Computed values

Q: What does PET-OMat-S (machine-learned potential) give for a (11-20)-oriented C2 Mo1 Si1 surface in P6_3mc (7.8 Å film)?
A: The γ_surf is 1.87 J/m².

Q: What does LDA give for a (110) film of Ga1 Pt1 (about 10 Å thick, with Ge for the outermost Ga)?
A: The calculated bandgap is 0.00 eV.

Task: estimate the PBE result for In1 N6 Sc1 Y4 in Cm.
Answer: ρ 5.931 g cm⁻³, mean nearest-neighbour distance 2.358 Å, lattice parameter a 17.61 Å, lattice parameter b 3.409 Å, c-axis length 5.917 Å and cell angle beta (conventional cell) 109.1 deg

Q: What does PBE give for L12 AlCu3?
A: The N(E) within ~0.2 eV of E_F is 0.303 states/eV per atom and the mean Fermi speed is 10.52 10⁵ m/s.

Q: What does PBEsol give for a (100)-oriented Ge1 Ru2 Si1 surface in P2_1 (4.8 Å film) (remark: doubtful: it includes the strain energy of another functional's geometry)?
A: The γ_surf is 1.98 J/m².

Task: estimate the MACE-MPA-0 (machine-learned potential) result for Co2 Fe1 Ni3 in P4mm.
Answer: lowest zone-center optical phonon frequency (negative if imaginary) 101.4 1/cm

Task: estimate the PBEsol+U result for a (100)-oriented O4 Ru1 Ti1 surface in Cmmm (9.7 Å film).
Answer: N(E) within ~0.2 eV of E_F 0.523 states/eV per atom, spin polarisation of the electronic states near the Fermi level -22.65 % and max. atomic spin moment m_s 1.439 μB

Task: estimate the PBEsol result for YGaO3 in R32.
Answer: single-crystal elastic constant C44 59.49 GPa, largest normal-mode wavenumber at the simulation cell's Brillouin-zone center 629.6 1/cm, ν (Hill average) 0.335, speed of sound (longitudinal, polycrystalline) 6.717 km/s, v_t (polycrystal) 3.344 km/s and Debye temperature (elastic) 488.0 K

Task: estimate the r²SCAN result for neutral interstitial fluorine in sulvanite-type Cu3TaS4 (32-atom cell).
Answer: greatest distance moved by any host atom 0.126 Å

Task: estimate the MACE-MPA-0 (machine-learned potential) result for a neutral native oxygen interstitial in Ge1 O8 Si1 Zr2 in I-4 (24-atom cell, from the pure elements).
Answer: energy of formation 2.22 eV

Q: What does r2SCAN+rVV10 give for a (010)-oriented Mo2 Nb1 W1 surface in Cmm2 (4.5 Å film)?
A: The N(E) within ~0.2 eV of E_F is 0.932 states/eV per atom.

Task: estimate the PBE result for As1 In5 P4 in I-4m2.
Answer: lattice parameter a 4.249 Å, c-axis length 29.98 Å, ρ 4.744 g cm⁻³, mean nearest-neighbour distance 2.594 Å and closest atom–atom distance 2.587 Å

Q: What does HSE06 give for Cd1 Mg3 O6 Zn2 in P31m?
A: The calculated maximum gap around the Fermi energy is 2.974 eV and the calculated ε(lowest unoccupied) − ε(highest occupied) is 2.974 eV.

Task: estimate the PBE result for Ca1 Sb2 in P2_1/m.
Answer: N(E) within ~0.2 eV of E_F 0.341 states/eV per atom

Task: estimate the HSE06@PBE result for a neutral oxygen vacancy (4-fold site) in monoclinic ZrO2 in P2_1/c (24-atom cell).
Answer: calculated maximum gap around the Fermi energy 3.198 eV and calculated ε(lowest unoccupied) − ε(highest occupied) 1.948 eV
In experiments on undoped ZrO2 (monoclinic, P21/c), the band gap is 5.83 eV (direct).

Q: What does PW91 give for a (101) film of Al2 Cu1 (about 10 Å thick, with Ru for the outermost Cu)?
A: The N(E) within ~0.2 eV of E_F is 0.382 states/eV per atom.

Q: What does r2SCAN+rVV10 give for ZnAlCrS4 in Imma?
A: The max. atomic spin moment m_s is 2.746 μB.

Task: estimate the WC result for Co1 Ni1 Si2 in Pmn2_1.
Answer: N(E) within ~0.2 eV of E_F 0.345 states/eV per atom

Q: What does PBEsol give for a (110)-oriented rocksalt RbBr surface (14.5 Å film)?
A: The calculated bandgap is 3.79 eV.
Measurements on bulk RbBr (rocksalt, Fm-3m) find a band gap of 7.4 eV.

Task: estimate the PBEsol result for a (111)-oriented Ag surface (7.2 Å film).
Answer: work function Φ 4.73 eV
Measurements on the (111) surface of Ag (Fm-3m) find a work function of 4.6 eV (single crystal, (111) face, UPS secondary electron cutoff).

Task: estimate the PW91 result for a (11-20)-oriented WC-type MoP surface (8.0 Å film) (remark: doubtful: it includes the strain energy of another functional's geometry).
Answer: γ_surf 2.40 J/m²

Task: estimate the r²SCAN result for a (100)-oriented epsilon-Cu3Sn surface in Pmmn (6.4 Å film) (remark: doubtful: it includes the strain energy of another functional's geometry).
Answer: γ_surf 0.99 J/m²

Task: estimate the PBEsol result for Ag1 Cl2 Li1 in R-3m.
Answer: ΔE_f -1.13 eV/atom

Task: estimate the PBE result for Cd1 Mg1 Se2 in P3m1.
Answer: volume per atom 28.2 Å3/atom

Q: What does r²SCAN give for As1 Cd2 Cl1 in R3m?
A: The calculated bandgap is 0.00 eV.

Task: estimate the PBEsol result for neutral interstitial copper in O7 Sc2 Si1 Ti1 in Cm (33-atom cell).
Answer: greatest distance moved by any host atom 0.884 Å

Task: estimate the PBEsol result for Pt3 Ta1 in Pmmn.
Answer: volume per atom 15.4 Å3/atom
In experiments on it, the volume is 15.39 Å³/atom (diffraction).

Task: estimate the LDA result for SnSi2 in I41/amd.
Answer: lattice parameter a 4.935 Å, c-axis length 9.422 Å, ρ 5.062 g cm⁻³, mean nearest-neighbour distance 2.511 Å and closest atom–atom distance 2.405 Å

Q: What does PBE give for a (001) film of In1 Te1 (about 9 Å thick, with Zn for the outermost In)?
A: The N(E) within ~0.2 eV of E_F is 0.337 states/eV per atom.

Task: estimate the PBEsol result for a (100)-oriented Ir1 O4 Ti1 surface in Cmmm (12.8 Å film).
Answer: work function Φ 5.89 eV

Q: What does vdW-DF-cx give for a sheet of I1 La1 O1 in P4/nmm (2 layers)?
A: The electron band mass is 0.67 m_e.

Q: What does PBE+D4 give for tetragonal SrSi2?
A: The calculated bandgap is 0.00 eV.
As measured, SrSi2 (P4132) has a band gap of 0.04 eV (infrared optical conductivity).